Formula & Space group & Case & Theory & Remark & Result & measured \\
\hline
monoclinic Al2 Be2 Ni1 Zn1 & Pm & - & LDA & - & density of states within about 0.4 eV of the Fermi level 0.324 states/eV per atom & - \\
cubic cadmium fluoride & - & - & HSE06@PBE & - & computed smallest direct gap 5.501 eV & smallest direct gap = 8.7 eV \\
monoclinic Co1 Ir1 Si2 & P2$_{1}$ & - & MACE-MPA-0 (machine-learned potential) & - & shear modulus (Hill average) 109.0 GPa; Young's modulus (Hill average) 287.9 GPa & - \\
InGaS2 & P-6m2 & +4.5% biaxial strain in the (0001) plane & PBE+D3(BJ) & - & volume 25.3 Å³ per atom & - \\
orthorhombic Al1 Ba4 Fe1 Nb2 O12 & Amm2 & under uniaxial strain of +3% in the [010] direction & PBE & - & largest spin moment on one atom 3.912 μB; energy relative to the unstrained cell 6.936 meV/atom; uniaxial stress, positive in tension 5.453 GPa & - \\
GeBiGaTe4 & R3m & -2% biaxial strain in the (0001) plane & rev-vdW-DF2 & - & density of states within about 0.2 eV of the Fermi level 0.329 states/eV per atom; energy relative to the unstrained cell 4.881 meV/atom; mean in-plane stress, positive in tension -1.298 GPa & - \\
gallium nitride & - & 6 GPa & PBE & - & change in volume -3.220 % & - \\
tetragonal In1 P1 Pt5 & P4/mmm & - & LDA & - & density of states within about 0.2 eV of the Fermi level 0.197 states/eV per atom & - \\
NbMo2ReS8 & P3m1 & +1.5% biaxial strain in the (0001) plane & rev-vdW-DF2 & - & volume 18.5 Å³ per atom & - \\
tetragonal niobium arsenide & I4$_{1}$md & (100) biaxial strain, ε = +1.5% & PBEsol & - & lattice constant c 11.77 Å; density 8.006 g/cm³; mean distance to the nearest neighbour 2.615 Å; shortest distance from Nb to its first shell of neighbours 2.611 Å; longest distance from Nb to its first shell of neighbours 2.624 Å; strain normal to the (100) plane -1.386 % & unstrained NbAs (tetragonal, I41md): a = 3.454, c = 11.684 Å (powder, 300 K, synchrotron XRD), density = 7.93 g/cm³ \\
BiVC2 & P63mc & +1.2% biaxial strain in the (0001) plane & PBE+D3(BJ) & without LO-TO splitting & highest zone-center phonon 709 cm⁻¹ & - \\
monoclinic Al5 Mg2 & C2/m & - & LDA & - & density 2.500 g/cm³; mean distance to the nearest neighbour 2.821 Å; lattice constant a 9.577 Å; lattice constant b 2.964 Å; lattice constant c 8.626 Å; β of the conventional cell 95.37 ° & - \\